Computed values

compound	symmetry	case	method	calculated E_gap [eV]	measured
LaZn	#221	lattice fixed to that of YZn	DFT (PBE)	0.00	unstrained LaZn (B2, Pm-3m): band gap = 0 eV (a metal, no gap)
rutile-type osmium dioxide	-	5 GPa	DFT (PBEsol)	0.00	-
cubic lead(II) fluoride	-	-	HSE06@PBE	5.66	band gap = 5.0 eV (cubic)
hexagonal lanthanum(III) chloride	-	-	WC	3.92	optical gap = 6.53 eV (10 K, luminescence excitation spectrum)
BeHgS2	#115	-	DFT (PBEsol)	1.10	-
ordered Sc0.25Ga0.25Al0.5N	#111	(001)-plane biaxial strain: +1.2%	DFT (PBEsol)	2.90	-
alpha-germanium monotelluride	-	(0001)-plane biaxial strain: -2.4%	DFT (PBE)	0.31	unstrained GeTe (R3m): optical gap = 0.8 eV (crystalline, approximate absorption edge, probably Burstein-shifted above the true gap)
ordered Sc0.5Al0.5N	#123	[110] axis strained uniaxially by +3.6%	B3LYP	2.31	-
HfSnS4	#82	-	HSE06@PBE	2.52	-
zinc-blende ZnSe	#216	(110)-plane biaxial strain: +1%	GW (G₀W₀@PBE)	2.25	unstrained ZnSe (F-43m): band gap = 2.8 eV (bulk)
sodium hexafluoroantimonate(V)	#225	[111] axis strained uniaxially by +1.5%	TPSS	5.28	-
rock-salt strontia	#225	-	PBE0@PBE	5.75	band gap = 5.7 eV
6H-silicon carbide	#186	[0001] axis strained uniaxially by +3%	DFT (PBEsol)	1.78	unstrained SiC (6H, P63mc): band gap = 3.03 eV (0 K, indirect)
AlBP2	#115	[100] axis strained uniaxially by +1%	GLLB-SC	1.22	-
cadmium(II) chloride	#166	(0001)-plane biaxial strain: +1.2%	DFT-LDA	3.03	unstrained CdCl2 (R-3m): band gap = 6.4 eV (single crystal, near-normal-incidence reflectance)
KLiSe	#129	-	GW (G₀W₀@PBEsol)	4.21	-
CuAu-ordered GaP0.5As0.5	-	(001)-plane biaxial strain: -1%	DFT-LDA	0.95	unstrained GaP0.5As0.5 (alloy, F-43m): band gap = 2.0 eV (300 K)
lead cyanamide	#166	lattice fixed to that of CaCN2	PBE0@PBE	1.85	-
half-Heusler ScPtSb	F-43m	-	HSE06 hybrid DFT	1.05	-
TiNi	P4/nmm	-	DFT (PBEsol)	0.00	TiNi (phase not stated): band gap = 0 eV (metallic, no gap)
antifluorite sodium sulphide	-	-	DFT (PBE)	2.46	-
rock-salt yttrium monosulfide	-	1.5 GPa	DFT (PBEsol)	0.00	YS (Fm-3m) at ambient pressure: band gap = 0 eV (a metal, no gap)
ordered Al0.25Sc0.25In0.5N	#119	-	DFT (PBEsol)	0.84	-
calcium hexafluoroplumbate	#225	-	GW (G₀W₀@PBE)	7.01	-